{"compound": "trigonal silver fulminate (AgCNO)", "system": "pressure: 4 GPa", "method": "DFT-HSE06", "calculated min. direct gap [eV]": 4.390}
{"compound": "BiBr2Sr2", "space_group": "I4/mmm", "method": "DFT-HSE06", "single-crystal elastic constant C11 [GPa]": 19.96, "single-crystal elastic constant C12 [GPa]": 45.51, "single-crystal elastic constant C13 [GPa]": 9.46, "single-crystal elastic constant C33 [GPa]": 50.55, "single-crystal elastic constant C44 [GPa]": -4.98}
{"compound": "C2Ca", "space_group": "P4_2/mnm", "experimental value": "C2Ca (P-1): volume = 16.32 Å³/atom (diffraction)", "method": "r2SCAN+rVV10", "V/N [Å3/atom]": 17.1}
{"compound": "paramontroseite VO2", "space_group": "Pnma", "system": "+2.4% biaxial strain in the (010) plane, other dimensions held", "method": "HSE12s", "largest local magnetic moment (spin contribution) [μ_B]": 0.892, "strain-induced change in total energy [meV/atom]": 13.10, "⟨σ_∥⟩ (tension positive) [GPa]": 7.971}
{"compound": "CsLiSe", "space_group": "P4_2/mmc", "method": "DFT-PBEsol", "single-crystal elastic constant C44 [GPa]": -124.1}
{"compound": "Ca2ClO3Sc", "space_group": "P4/nmm", "method": "DFT-PBEsol", "directionally averaged hole effective mass (harmonic mean) [mₑ]": 1.564}
{"compound": "TiVN", "space_group": "P4/nmm", "method": "DFT-r2SCAN", "ρλ along the c-axis [10⁻¹⁶ Ω m²]": 16.96}
{"compound": "C15 LaNi2", "method": "DFT-r2SCAN", "lowest optical-branch frequency at the BZ center (negative for an imaginary mode) [1/cm]": 99.52}
{"compound": "Au2BaMgZn2", "space_group": "P-3m1", "method": "DFT-r2SCAN", "remark": "doubtful", "free-carrier plasma energy in the c direction [eV]": 2.429, "ρλ along the c-axis [10⁻¹⁶ Ω m²]": 41.93}
{"compound": "Cu2V3", "space_group": "I4/mmm", "method": "PET-OMat-S (machine-learned potential)", "highest Γ-point phonon frequency of the simulation cell [1/cm]": 301.4}
{"compound": "WVN", "space_group": "P3m1", "method": "DFT-PBEsol", "Debye temperature from elastic wave velocities [K]": 469.5}
{"compound": "rhombohedral Sb", "space_group": "R-3m", "method": "DFT-HSE06", "remark": "doubtful: the k-mesh, or the interpolation on it, may be too coarse", "density of electronic states g(E) within roughly 0.2 eV on either side of the Fermi level [states/eV per atom]": 0.049}